DFT results

GGA-PBEsol predicts that Al₄As₃Sb (P4̄m2, #115) has a directional harmonic mean hole mass ⟨1/mh*⟩⁻¹ of 0.220 mₑ, a shear modulus (VRH average) of 35.97 GPa, a polycrystalline Young's modulus (Hill) of 91.52 GPa, a stiffness matrix element C11 of 122.4 GPa and a stiffness matrix element C12 of 28.43 GPa.
r²SCAN+D3(BJ) predicts that W₄Se₅Te₃ (Cm, #8) (+3.6% strain applied along the [010] axis) has a length of lattice vector a of 27.58 angstrom, a length of lattice vector b of 3.507 angstrom, a c-axis lattice parameter of 5.803 angstrom, a mass density of 9.117 g/cm3, an avg. NN distance rNN of 2.568 angstrom and a shortest Te–X distance (X in the first shell) of 2.703 angstrom.
r²SCAN+D3(BJ) gives CBr2OS (P21/c) (on the lattice of CCl2OS) a shear modulus (VRH average) of 9.68 GPa, a polycrystalline Young's modulus (Hill) of 25.00 GPa and an isotropic Poisson ratio (VRH) of 0.291.
HSE06+BSE predicts that Rb₄O₈ICl₃ (Imm2, #44) has an Eb (lowest direct exciton) of 2.128 eV.
PET-OMat-S (machine-learned potential) predicts that Ti2FePtNi4Pd4 (P1) (remark: without LO-TO splitting) has a highest-frequency Γ mode without LO–TO splitting of 256 cm^-1.
SCAN gives rutile-type RuO₂ (ε_biax = +1% in the (110) plane) a calculated electronic band gap of 0.00 eV. In the lab, unstrained RuO2 (P42/mnm) shows a band gap of 0 eV (a metal, no gap).
r²SCAN+rVV10 predicts that MgNiSn2O6 (R3) has a net magnetic moment μ of 0.20 Bohr magnetons per atom.
optPBE-vdW gives Hf₂NbTe₃SSe₂ (Cm, #8) an electronic DOS in a window of about ±0.2 eV centered on the Fermi energy of 0.469 states/eV per atom.
DFT-LDA predicts that NaCs₂P (P6₃/mmc, #194) (remark: doubtful: it relaxed to a cell whose proportions differ from the given one's by over 8%) has a θD^el of 158.7 K.
r²SCAN predicts that PbPd₅As (P4/mmm, #123) (ε_biax = -0.8% in the (001) plane) has a calculated electronic band gap of 0.00 eV.
r²SCAN predicts that Mn₂BaF₆ (P3̄1m, #162) (parallel magnetic moments) has a largest single-site spin moment (m_max) of 4.263 μB.
optB88-vdW predicts that SnMnS₃ (P2₁/m, #11) (opposite spins on successive (010) layers) has a net magnetic moment μ of 0.00 Bohr magnetons per atom.
HISS gives MnLaGe (Pmmn, #59) (udud magnetic order) (remark: doubtful: it includes the strain energy of another functional's geometry) an energy relative to the ferromagnetically initialized state of -488.9 meV per Mn atom.
HSE03 gives rutile SnO2 (P42/mnm) a calculated Eg (direct) of 2.419 eV. As measured, SnO2 (P42/mnm) has a band gap of 3.6 eV (rutile, direct, low temperature).
rVV10 predicts that C₄H₁₂Br₄FeAs (F4̄3m, #216) (at 2 GPa) has a directional harmonic mean hole mass ⟨1/mh*⟩⁻¹ of 0.843 mₑ and a largest single-site spin moment (m_max) of 3.641 μB.
PET-MAD-S 1.6 (machine-learned potential) gives Cd₃BeSe₂Te₂ (Pmm2, #25) (remark: without LO-TO splitting) a highest-frequency Γ mode without LO–TO splitting of 439 cm^-1.